DFT results

GGA-PBE run on SnGe2Se2Te in P3m1, P substituting for Se (6-fold site), 12.5% P finished: cell parameter a = 4.089 Å, lattice constant c = 10.78 Å, mean distance between the dopant and its 6 nearest neighbours = 2.833 Å, ΔV_atom/V_atom = -2.119 %
r²SCAN run on tetragonal Cd1 Hg1 S1 Te1 in P-4m2, No. 115, Ga atom occupying a Cd lattice site (GaCd), 12.5% Ga doping finished: cell parameter a = 4.423 Å, lattice constant c = 12.35 Å, mean distance between the dopant and its 4 nearest neighbours = 2.501 Å, ΔV_atom/V_atom = -0.333 %
r²SCAN run on monoclinic Nb2 O8 Ta1 Ti1 in Pm, No. 6 finished: cell parameter a = 4.828 Å, unit-cell edge length b = 2.956 Å, lattice constant c = 9.689 Å, density = 6.516 g cm⁻³, average nearest-neighbor distance = 1.968 Å, β angle of the conventional unit cell = 90.81 °
GGA-PBE run on tetragonal tin monoarsenide (SnAs) in I4/mmm, No. 139 finished: cell parameter a = 4.103 Å, lattice constant c = 5.816 Å, density = 6.568 g cm⁻³, average nearest-neighbor distance = 2.901 Å, average bond length from As to its 6 closest atoms = 2.904 Å
PBE+D3(BJ) run on trigonal Mo1 Nb1 S2 Se2 in P3m1, No. 156, As atom occupying a S lattice site (AsS) (next to 3 Mo), 1-in-8 doping, with -0.8% equibiaxial strain parallel to (0001) finished: cell parameter a = 3.260 Å, lattice constant c = 12.21 Å, mean distance between the dopant and its 3 nearest neighbours = 2.547 Å, ΔV_atom/V_atom = -1.233 %
r²SCAN run on monoclinic Cd1 Mg1 O3 Zn1 in P2_1/m, No. 11 finished: cell parameter a = 5.507 Å, unit-cell edge length b = 3.088 Å, lattice constant c = 7.601 Å, density = 6.426 g cm⁻³, average nearest-neighbor distance = 2.136 Å, β angle of the conventional unit cell = 90.18 °
GGA-PBEsol run on sudburyite (palladium monoantimonide), Cd atom occupying a Sb lattice site (CdSb), substituted fraction x = 1/16 finished: cell parameter a = 4.072 Å, lattice constant c = 5.584 Å, mean distance between the dopant and its 6 nearest neighbours = 2.793 Å, ΔV_atom/V_atom = -0.493 %
GGA-PBEsol run on rock-salt LuSe in Fm-3m finished: cell parameter a = 5.549 Å, density = 9.870 g cm⁻³, average nearest-neighbor distance = 2.775 Å, minimum interatomic distance = 2.775 Å [lab value: a = 5.576 Å (diffraction)]
GGA-PBE run on TaInS2 in P-6m2 finished: cell parameter a = 3.326 Å, lattice constant c = 8.948 Å, density = 6.972 g cm⁻³, average nearest-neighbor distance = 2.585 Å, minimum interatomic distance = 2.478 Å
PBE+D3(BJ) run on rhombohedral Mg1 N1 Se3 in R-3, No. 148, O atom occupying a N lattice site (ON), 25% O doping finished: cell parameter a = 5.919 Å, lattice constant c = 19.79 Å, mean distance between the dopant and its 3 nearest neighbours = 2.033 Å, ΔV_atom/V_atom = 1.488 %
GGA-PBEsol run on rhombohedral ordered RuGe0.25Si0.75 in R3, No. 146, B atom occupying a Si lattice site (BSi), substituted fraction x = 1/12 finished: cell parameter a = 6.610 Å, lattice constant c = 8.242 Å, mean distance between the dopant and its 13 nearest neighbours = 2.679 Å, ΔV_atom/V_atom = -1.127 %
GGA-PBE run on monoclinic copper thiogallate (CuGaS2) in Cm, No. 8, Mg atom occupying a Cu lattice site (MgCu), doped with 11.1% magnesium and biaxially strained by -1% in the (10-10) plane finished: cell parameter a = 6.752 Å, unit-cell edge length b = 3.762 Å, lattice constant c = 6.166 Å, mean distance between the dopant and its 4 nearest neighbours = 2.433 Å, ΔV_atom/V_atom = 1.661 %
GGA-PBE run on orthorhombic Ge1 Pd4 Pt2 Si2 in Amm2, No. 38 finished: cell parameter a = 3.635 Å, unit-cell edge length b = 11.01 Å, lattice constant c = 6.761 Å
GGA-PBEsol run on monoclinic Mo1 Pt4 Si6 Zr1 in Pm, No. 6 finished: cell parameter a = 5.503 Å, unit-cell edge length b = 3.550 Å, lattice constant c = 9.353 Å
GGA-PBEsol run on hP12-tungsten diboride in P6_3/mmc, No. 194 finished: cell parameter a = 3.002 Å, lattice constant c = 13.96 Å [lab value: a = 2.981 Å (powder, 300 K, X-ray diffraction)]
GGA-PBE run on CsAgF3 perovskite in I4/mcm, No. 140, O atom occupying a F lattice site (OF) (5-fold site), 16.7% O doping finished: cell parameter a = 6.332 Å, lattice constant c = 9.499 Å, d_avg (doped site to nearest atom) = 2.012 Å, ΔV_atom/V_atom = 0.474 %
GGA-PBEsol run on CsMnSb in P4/nmm finished: cell parameter a = 4.575 Å, lattice constant c = 9.096 Å [lab value: a = 4.762 Å (powder, 10 K, neutron diffraction)]
r²SCAN run on orthorhombic titanium monosilicide (TiSi) in Cmmm, No. 65, Bi atom occupying a Si lattice site (BiSi), substituted fraction x = 1/16 finished: cell parameter a = 3.633 Å, unit-cell edge length b = 4.377 Å, lattice constant c = 3.791 Å, mean distance between the dopant and its 12 nearest neighbours = 2.932 Å, ΔV_atom/V_atom = 4.464 %
GGA-PBEsol run on rock-salt niobium(IV) carbide finished: cell parameter a = 4.450 Å, density = 7.907 g cm⁻³, average nearest-neighbor distance = 2.225 Å, average bond length from C to its 6 closest atoms = 2.225 Å [lab value: a = 4.462 Å (cubic, X-ray diffraction), density = 7780 kg/m³, or 7.78 g/cm³ (298 K)]
GGA-PBEsol run on tetragonal Ag2 Al9 Cu1 in P4/mmm, No. 123, Si atom occupying an Al lattice site (SiAl) (site 2 of 4), substituted fraction x = 1/36 finished: cell parameter a = 3.981 Å, lattice constant c = 11.99 Å, mean distance between the dopant and its 12 nearest neighbours = 2.841 Å, ΔV_atom/V_atom = -0.253 %
GGA-PBEsol run on monoclinic Bi1 Ge2 Sb1 Te5 in Cm, No. 8, Pb atom occupying a Sb lattice site (PbSb), substituted fraction x = 1/4 finished: cell parameter a = 13.42 Å, unit-cell edge length b = 6.057 Å, lattice constant c = 9.487 Å, mean distance between the dopant and its 6 nearest neighbours = 3.150 Å, ΔV_atom/V_atom = 0.311 %
r²SCAN run on tetragonal Ca1 Ge2 Pd2 in I4/mmm, No. 139 finished: cell parameter a = 4.308 Å, lattice constant c = 10.12 Å [lab value: a = 4.322, c = 9.967 Å (ThCr2Si2-type tetragonal, 300 K, powder XRD)]
GGA-PBE run on pyrolusite (manganese(IV) oxide) (remark: not the ground state) finished: cell parameter a = 4.456 Å, lattice constant c = 2.881 Å, density = 5.048 g cm⁻³, average nearest-neighbor distance = 1.891 Å, minimum interatomic distance = 1.891 Å [lab value: a = 4.38, c = 2.856 Å (rutile type (C4)), density = 5.026 g/cm³ (rutile)]
r²SCAN run on trigonal ordered MgS0.5Te0.5 in P3m1, No. 156 finished: cell parameter a = 4.291 Å, lattice constant c = 6.982 Å, density = 3.106 g cm⁻³, average nearest-neighbor distance = 2.540 Å, average bond length from Mg to its 4 closest atoms = 2.633 Å